Computed values

| Compound | Symmetry | System | Theory | Atomic volume [A^3/atom] | experiment |
|---|---|---|---|---|---|
| Ba10O | P-4 | - | r2SCAN | 64.2 | - |
| La4Si2Bi | Cc | - | r2SCAN | 30.9 | - |
| WSF4 | Pca2_1 | - | r²SCAN+U+rVV10 | 17.3 | volume = 18.40 Å³/atom (diffraction) |
| Au4LaLiO8 | I-4 | - | r2SCAN | 13.3 | - |
| Pt2SbSe2 | P6_3/mmc | - | r2SCAN | 21.0 | - |
| Li3MnN2 | Ibam | - | r2SCAN | 9.8 | - |
| MnVSb | P4/nmm | - | r2SCAN | 18.2 | - |
| K3Mo2Cl9 | R3 | - | r2SCAN | 26.6 | K3Mo2Cl9 (P63/m): volume = 25.91 Å³/atom (diffraction) |
| Co2Rb3O5 | C2/m | - | r²SCAN+U | 18.3 | - |
| RuWB2 | Imm2 | - | r2SCAN | 10.7 | - |
| Cs2KCrCl5 | I4/mcm | - | PBE | 36.1 | - |
| K3CrAs2 | Ibam | - | r2SCAN | 31.5 | - |
| FeCuSeS | I2_12_12_1 | - | r2SCAN | 19.5 | - |
| LaLu(BO3)2 | R-3 | - | HSE06 | 12.6 | - |
| Hg2IBr | I4mm | - | r²SCAN+D4 | 33.6 | - |
| MnKO2 | C2/m | - | r²SCANh | 13.0 | - |
| CsAlF4 | P-62m | - | r2SCAN | 16.0 | volume = 16.12 Å³/atom (diffraction) |
| EuMg5Bi2Sb2 | P-3m1 | - | r2SCAN | 28.7 | - |
| corundum-type Rh2O3 | - | - | r²SCAN+U | 10.6 | - |
| Tc2LaRbO6 | Pmma | - | r2SCAN | 12.6 | - |
| alpha-B6O | - | - | r2SCAN | 7.3 | volume = 7.37 Å³/atom (diffraction) |
| PdCo4CeP3 | Cmcm | - | r2SCAN | 13.9 | - |
| Al3Ga2Ti2Ge | C222 | - | r2SCAN | 15.5 | - |
| NiLaCaN2 | Cmcm | spin-restricted | r2SCAN | 17.2 | - |